First-principles data

Within r2SCAN, NbFeSb half-Heusler is found to have a bulk modulus of 179 GPa.
spinel Co3Se4 (#227) was studied in r2SCAN, where its atomic volume equals 17.8 A^3/atom. When Co3Se4 (C2/m) is measured, the volume is 16.40 Å³/atom (diffraction).
Within r²SCAN+rVV10, SnSe (#160) is found to have a heat of formation of -0.44 eV per atom. As measured, SnSe (Pnma) has a formation enthalpy of -88.6 kJ/mol.
FePt2TaO8 (#71) (temperature: 300) was studied in Boltzmann equation in the hybrid HSE06, where its mean relative phonon linewidth at 300 K (BTE, HSE06) equals 1.13 % and its ratio of coherences' conductivity κC to total lattice thermal conductivity at 300 K (Boltzmann equation, HSE06) equals 1.28 %.
Within r2SCAN, the (100) surface of VO2 (I-4m2) is found to have an E_surf of 0.29 J/m2.
Mg7Si2Bi2 (#227) was studied in r2SCAN, where its density ρ equals 3.83 g cm⁻³, its energy above the lowest-energy combination of other phases equals 87 meV/atom and its E_coh per atom equals 2.52 eV per atom.
BaMgO2 (#152) was studied in r2SCAN, where its modulus of elasticity in shear equals 43 GPa and its E equals 110 GPa.
Within Boltzmann equation in PET-MAD, on a structure that the potential relaxed and DFT didn't, CuPd4O5 (#84) (temperature: 300) is found to have a relative coherence contribution to the lattice thermal conductivity at 300 K (BTE, machine-learned potential) of 1.06 %, a four-phonon scattering rate normalized to the total rate for heat-carrying phonons at 300 K (BTE with MLP force constants) of 7.4 %, a Λ at κ_cum/κL = 0.5 (MLP-based phonon BTE, 300 K) of 114.9 nm, a BTE-calculated a-axis lattice thermal conductivity κL at T = 300 K using a machine learning potential (MLP) of 34.96 W m-1 K-1, a phononic thermal conductivity κph parallel to the crystallographic b axis at 300 K from the BTE with a machine learning potential (MLP) of 34.96 W m-1 K-1 and a c-axis lattice thermal conductivity at 300 K from the Boltzmann transport equation with a machine-learned potential of 36.45 W m-1 K-1.
Within r2SCAN, K2Ba2Mg7Ga4F24 (#227) is found to have a r2SCAN full-QHA average linear CTE at 300 K of 24.0 ×10⁻⁶ K⁻¹ and an absolute ratio of negative- to positive-Grüneisen mode contributions to thermal expansion at 300 K, calculated with r²SCAN of 0.00 %.
IrPd2PtCu4As (#38) was studied in r²SCAN+rVV10, where its bulk modulus equals 195 GPa.
Ir8Pt8BeSi7 (#216) was studied in r2SCAN, where its bulk modulus equals 255 GPa.
Within r2SCAN, TiW2Re (#216) is found to have a total magnetic moment per atom of 0.00 μB/atom.
Li3Mg2ZnAs3 (P3m1) was studied in r2SCAN, where its heat of formation equals -0.80 eV per atom.
Within r²SCAN+rVV10, Rb5Li4Mg6H7F14 (Cmmm) is found to have a density ρ of 3.37 g cm⁻³ and an E_coh per atom of 3.85 eV per atom.
The (013) surface of GeSiSe3 (Imma) was studied in r2SCAN (remark: perhaps lowered by a distortion), where its E_surf equals 0.12 J/m2.
InAlO2 (#166) was studied in r2SCAN, where its density ρ equals 6.16 g cm⁻³, its energy above the lowest-energy combination of other phases equals 66 meV/atom, its E_coh per atom equals 5.31 eV per atom and its N(EF) equals 0.00 per eV per atom.
LiTaFeGe (#216) was studied in r²SCAN+rVV10, where its density ρ equals 10.55 g cm⁻³ and its E_coh per atom equals 4.93 eV per atom.
Within vdW-DF3-opt2, Ga2TeSe (R3m) is found to have a computed bandgap energy of 0.23 eV. In the lab, GaTe0.5Se0.5 (alloy, monoclinic, C2/m) shows a band gap of 1.8 eV (nanostructure, photoluminescence).
Within r²SCAN+rVV10, TiSeS (P3m1) is found to have a modulus of elasticity in shear of 26 GPa and an E of 63 GPa.
Within HSE06+D3, Al2TeS4 (I4/m) (temperature: 300) is found to have a highest principal lattice thermal conductivity at 300 K from the Peierls–Boltzmann equation with the HSE06 hybrid functional of 9.06 W m-1 K-1, an average isotopically pure lattice thermal conductivity at 300 K (BTE, HSE06) of 7.28 W m-1 K-1, a 4-phonon scattering normalised by total scattering for heat-transporting modes at 300 K (phonon Boltzmann equation, HSE06 hybrid DFT) of 6.2 %, a mean free path above which phonons carry half of the heat at 300 K (Boltzmann transport, HSE06) of 64.0 nm, a HSE06 lattice thermal conductivity in the a direction at 300 K from the phonon BTE of 6.19 W m-1 K-1 and a BTE-calculated LTC along the b axis at 300 K using HSE06 of 6.19 W m-1 K-1.
CuAu-ordered InGaP2 (P-4m2) (temperature: 300) was studied in Boltzmann equation in r²SCAN, where its lattice thermal conductivity (κxx + κyy + κzz)/3 at 300 K in r2SCAN equals 59.2 W m-1 K-1, its smallest principal value of the lattice thermal conductivity tensor at 300 K from the Boltzmann transport equation with r²SCAN equals 52.29 W m-1 K-1, its κL anisotropy (max/min) at 300 K from the r²SCAN phonon BTE equals 1.20, its mean relative phonon linewidth at 300 K (BTE, r2SCAN) equals 0.30 % and its fraction of the phonon thermal conductivity carried by interband tunneling at 300 K (r2SCAN BTE) equals 0.06 %.
Ca2Zr3O8 (100) (#12) was studied in r2SCAN, where its ionization potential (IP) equals 4.63 eV.
Ti2GeO6 (116) (#141) was studied in r²SCAN+rVV10, where its E_surf equals 1.18 J/m2.
β-SnS (#63) was studied in HSE06+D3, where its total magnetic moment per atom equals 0.00 μB/atom.
Within the bands' velocities (r²SCAN, with PBEsol's spin-orbit correction), PtAlGe (#216) (spin-orbit: if heavy) is found to have an unscreened plasma frequency (r2SCAN, spin-orbit corrected where applicable) of 6.32 eV.
Within r2SCAN, Pt4SeS3 (#115) is found to have a modulus of elasticity in shear of 32 GPa and an E of 90 GPa.
TiNbVO6 (#7) was studied in r2SCAN, where its lowest optical phonon frequency ω_opt(Γ) equals 63 cm^-1.
Within r2SCAN, Rh3Sn2Bi (#189) is found to have a heat of formation of -0.39 eV per atom.
Within r2SCAN, Be2PdSe2S (#115) is found to have a modulus of elasticity in shear of 32 GPa and an E of 87 GPa.
Ca3Ag4I10 (#12) was studied in r2SCAN, where its density ρ equals 4.59 g cm⁻³, its energy above the lowest-energy combination of other phases equals 24 meV/atom and its E_coh per atom equals 2.89 eV per atom.
Lu2IBr5 (#22) was studied in r2SCAN, where its atomic volume equals 47.9 A^3/atom.
Sr7LaTa6V2O24 (#146) was studied in r2SCAN, where its modulus of elasticity in shear equals 72 GPa and its E equals 190 GPa.